Simulation summary

- SmLaRh2Pt2 (Imm2): DFT-PBEsol formation energy from the elements -0.9 eV atom⁻¹
- SnSiO4 (I4_1md): DFT-PBEsol elastic stiffness constant C13 156.7 GPa, elastic stiffness constant C33 572.2 GPa, elastic stiffness constant C44 72.92 GPa, Poisson's ratio (Voigt–Reuss–Hill average) 0.321, isotropic aggregate VP 7.545 km/s, transverse elastic wave velocity in the polycrystal 3.872 km/s
- Fe3AlB (Pm-3m): PET-OMat-S (machine-learned potential) mean atomic volume 11 Å³/atom
- CdMnSeTe (P3m1): DFT-PBEsol net magnetic moment μ 1.3 Bohr magnetons per atom
- Mo4S3Se5 (P3m1): GFN1-xTB (tight binding) (remark: doubtful: it relaxed to a cell whose proportions differ from the given one's by over 8%) mean atomic volume 19 Å³/atom
- KNbO3 (P4mm), +1.5% biaxial strain in the (001) plane: HSE06@PBE theoretical band gap 3.4 eV
- TiCu (P4/nmm), biaxially strained by -1.5% in the (001) plane: WC density of electronic states g(E) within roughly 0.2 eV on either side of the Fermi level 0.575 states/eV per atom, mean Fermi speed 4.105 10⁵ m/s
- chalcopyrite MgSiP2 (I-42d), -0.8% uniaxial strain along [001]: DFT-PBEsol theoretical Eg (direct) 1.101 eV; vs experiment: unstrained MgSiP2 (chalcopyrite, I-42d): band gap 2.34 eV (UV-vis-NIR transmittance)